{"formula": "Ti₄Nb₄Rh", "sg": "I4/mmm", "xc": "DFT (PBEsol)", "V/N [Å³ per atom]": 16}
{"formula": "CaMnIrGe₂", "sg": "I-4m2", "xc": "PET-OMat-S (machine-learned potential)", "V/N [Å³ per atom]": 18}
{"formula": "Cs4BeAsP", "sg": "R3m", "xc": "HSE06 hybrid DFT", "V/N [Å³ per atom]": 42}
{"formula": "Ti₃Ni₄Ge₂Si₂", "sg": "Immm", "xc": "DFT (PBEsol)", "V/N [Å³ per atom]": 13}
{"formula": "SrScAgSe3", "sg": "Cmcm", "xc": "r2SCAN meta-GGA", "V/N [Å³ per atom]": 24}
{"formula": "CoGe", "sg": "Pnma", "xc": "r2SCAN meta-GGA", "V/N [Å³ per atom]": 13}
{"formula": "WSiGe", "sg": "Amm2", "xc": "PET-OMAD-S (machine-learned potential)", "V/N [Å³ per atom]": 14}
{"formula": "PdCu8", "sg": "I4/mmm", "xc": "MACE-MPA-0 (machine-learned potential)", "V/N [Å³ per atom]": 12}
{"formula": "Ta₃TiSi₄", "sg": "Cmc2₁", "xc": "DFT (PBEsol)", "V/N [Å³ per atom]": 15}
{"formula": "TiSiC₂", "sg": "P3m1", "xc": "DFT (PBEsol)", "V/N [Å³ per atom]": 12}
{"formula": "SrMgNiGa", "sg": "R3m", "xc": "r2SCAN meta-GGA", "V/N [Å³ per atom]": 23}
{"formula": "Hf3NiGe2", "sg": "Pnma", "xc": "MACE-MPA-0 (machine-learned potential)", "V/N [Å³ per atom]": 18}
{"formula": "ZrTiSn2S4Se4", "sg": "P-1", "xc": "rev-vdW-DF2", "remark": "doubtful: it relaxed to a cell whose proportions differ from the given one's by over 8%", "V/N [Å³ per atom]": 24}
{"formula": "FeGeOSe", "sg": "Pca21", "xc": "rVV10", "remark": "not the ground state", "V/N [Å³ per atom]": 18}
{"formula": "Sc₆InGaN₈", "sg": "C2", "xc": "PET-MAD-S 1.6 (machine-learned potential)", "V/N [Å³ per atom]": 11}
{"formula": "Cs₂GeBr₄ClI", "sg": "I4mm", "xc": "PET-OMat-S (machine-learned potential)", "V/N [Å³ per atom]": 39}
{"formula": "SrMgZn2Si2", "sg": "P-3m1", "xc": "r2SCAN meta-GGA", "V/N [Å³ per atom]": 20}
{"formula": "SrRhSn", "sg": "P4/nmm", "xc": "PET-OMAD-S (machine-learned potential)", "V/N [Å³ per atom]": 25}
{"formula": "Ag3AsS4", "sg": "Pmn21", "xc": "r2SCAN+D3(BJ)-ATM", "V/N [Å³ per atom]": 22, "measured": "volume 22.33 Å³/atom (diffraction)"}
{"formula": "BeHg3Te2S2", "sg": "Amm2", "xc": "r2SCAN+D3(BJ)", "V/N [Å³ per atom]": 27}
{"formula": "IrNi", "sg": "Pmmn", "xc": "PET-OMat-S (machine-learned potential)", "V/N [Å³ per atom]": 13}
{"formula": "Hg3ZrSe2Br6", "sg": "P21/c", "xc": "HSE06 hybrid DFT", "V/N [Å³ per atom]": 32, "measured": "volume 29.88 Å³/atom (diffraction)"}
{"formula": "HgAl4Sb4Te", "sg": "Cm", "xc": "DFT (PBEsol)", "V/N [Å³ per atom]": 30}
{"formula": "Hg₄SrZn₃O₈", "sg": "R-3m", "xc": "MACE-MPA-0+D3(BJ) (machine-learned potential)", "V/N [Å³ per atom]": 15}